The Se_I defect (4-fold site) in RbPb2I5 [I4/mcm, #140] (5% Se) was studied in DFT (LDA), where its calculated widest band gap in the vicinity of the Fermi level equals 1.581 eV and its calculated energy of the lowest unoccupied state relative to the highest occupied state equals 0.057 eV.

InBNSb [R3m, #160] was studied in DFT-PBEsol, where its lattice parameter a equals 3.617 Å, its unit-cell parameter c equals 18.10 Å, its ρ equals 6.351 g/cm3, its mean nearest-neighbour distance equals 1.885 Å and its minimum interatomic distance equals 1.514 Å.

Within DFT-PBE, the (11-20) HfMoCN surface [P3m1, #156] (6.0 Å film) is found to have a specific surface energy of 2.51 J/m².

The Cs_Ac defect in fcc actinium (12.5% Cs) was studied in LDA (VWN), where its density of states within about 0.4 eV of the Fermi energy equals 1.649 states/eV per atom.

Within DFT-PBE, the (110) SnGeO4 surface [I4_1md, #109] (4.6 Å film) is found to have a conduction band minimum below the vacuum level of 6.21 eV.

When HfRu (Pm-3m) is measured, the volume is 16.77 Å³/atom (diffraction). HfRu [R-3m, #166] was studied in PET-OMAD-S (machine-learned potential), where its V/N equals 16.5 A^3/atom.

the (11-20) Ga2Al3P3As2 surface [R3m, #160] (7.9 Å film) was studied in DFT-PBE, where its calculated direct band gap equals 1.521 eV.

Within DFT-r2SCAN, the (11-20) trimagnesium diphosphide surface [P-3m1, #164] (10.3 Å film) is found to have a conduction band minimum below the vacuum level of 3.22 eV.